RuCo3Ni3 (space group R3m), +0.75% biaxial strain in the (0001) plane / GGA-PBEsol / computed band gap: 0.00 eV
rhombohedral Fe₃NiSi₄ (space group R3, rhombohedral), under 7.5 GPa / PBEsol+DMFT / computed band gap: 0.00 eV
monoclinic Ti₅Ir (space group C2/m, monoclinic) / HSE / computed band gap: 0.00 eV
rhombohedral Pb₃CdTe₄ (space group R3̄m, rhombohedral) / GW (G₀W₀@r²SCAN) / computed band gap: 0.76 eV
hexagonal Al₃Y₃AgCuCd (space group P6̄, hexagonal) / GGA-PBEsol / computed band gap: 0.00 eV
monoclinic C₆H₄N₂O₄ (space group P2₁/c, monoclinic), under 3 GPa / HISS / computed band gap: 3.47 eV
monoclinic Mg₃Zn₄Te₇ (space group Cm, monoclinic) / HSE / computed band gap: 2.55 eV
rhombohedral ordered GaAs₀.₈₇₅Sb₀.₁₂₅ (space group R3, rhombohedral), at the lattice parameters of In₈As₇Sb / r²SCANh (remark: doubtful: the k-points may have missed a band edge, or a crossing of bands) / computed band gap: 0.44 eV
trigonal Si₂S₃ (space group P3̄1m, trigonal) / LAK / computed band gap: 0.00 eV
Ca4Ir2Pt2AlGa (space group C2) / HSE / computed band gap: 0.00 eV
ZrW2 (space group Fd-3m) / r²SCAN / computed band gap: 0.00 eV; vs expt.: band gap 0 eV (a metal, no gap)
orthorhombic La₃FeAl₂O₉ (space group Cmmm, orthorhombic) / AM05 / computed band gap: 0.00 eV
hexagonal Ba₃Mg₃In₂Ga (space group P6̄2m, hexagonal), biaxial ε_∥ = +2%, (112̄0) plane / HSE / computed band gap: 0.00 eV
cubic SnCl₂ (stannous chloride) (space group Fm3̄m, cubic) / HSE06@PBE / computed band gap: 3.52 eV; vs expt.: SnCl2 (Pnma): band gap 3.9 eV
Ge7Si2C (space group R3m) / HSE / computed band gap: 0.00 eV
BaRh3Pb2 (space group P6/mmm), on the lattice of BaRh3Sn2 / rev-vdW-DF2 / computed band gap: 0.00 eV
tetragonal PtPd₂Cu₉ (space group P4/mmm, tetragonal) / N12 / computed band gap: 0.00 eV
tetragonal La₂Rh₄PtBi₃ (space group P4̄m2, tetragonal) / HSE / computed band gap: 0.00 eV
tetragonal MgZrRuRh (space group P4/nmm, tetragonal) / HSE / computed band gap: 0.00 eV
hexagonal BN (boron nitride) (space group P6̄m2, hexagonal), +3% strain along [11̄00], no Poisson relaxation / r²SCAN+rVV10 / computed band gap: 4.73 eV; vs expt.: unstrained BN (P-6m2): optical gap 6.04 eV (deep-UV cryogenic micro-photoluminescence of the exciton)
CuIrI6 (space group C2/m) / r²SCAN+D3(BJ) / computed band gap: 0.00 eV
monoclinic MgVO₂ (space group C2/m, monoclinic) / MS-PBEl / computed band gap: 1.18 eV
MnP-type palladium monosilicide (space group Pnma, orthorhombic), under 1.5 GPa / optPBE-vdW / computed band gap: 0.00 eV; vs expt.: PdSi (B31, Pnma) at ambient pressure: band gap 0 eV (a metal, no gap)
rhombohedral Sn₄ZnSe₂Te₃ (space group R3m, rhombohedral) / AM05 / computed band gap: 0.23 eV
tetragonal ordered Mg₀.₆Hg₀.₄S (space group I4̄m2, tetragonal), at the lattice parameters of Mg₃Hg₂Se₅ / HSE / computed band gap: 1.60 eV
orthorhombic Cd₃GeS₃Te (space group Amm2, orthorhombic), biaxial ε_∥ = -1.5%, (001) plane / DD-r²SCANH / computed band gap: 1.67 eV
trigonal RbLiIrCl₆ (space group P312, trigonal) / r²SCAN / computed band gap: 0.00 eV
Co2Ag2CuNi (space group C2/m) / HSEsol / computed band gap: 0.00 eV
rhombohedral KFeSe₃ (space group R3̄m, rhombohedral) / HSE / computed band gap: 0.00 eV
trigonal SbSeBr (antimony selenobromide) (space group P3m1, trigonal), P3m1 configuration, 25% heteroatomic pairs / rSCAN / computed band gap: 0.00 eV; vs expt.: SbSeBr (SbSI type, Pnma): band gap 1.84 eV
cubic Ba₂GaVO₆ (space group Fm3̄m, cubic), at the lattice parameters of Ba₂GaNbO₆ / vdW-DF-C09 / computed band gap: 1.45 eV
orthorhombic B₃N₂As (space group Fmm2, orthorhombic) / SOGGA / computed band gap: 0.00 eV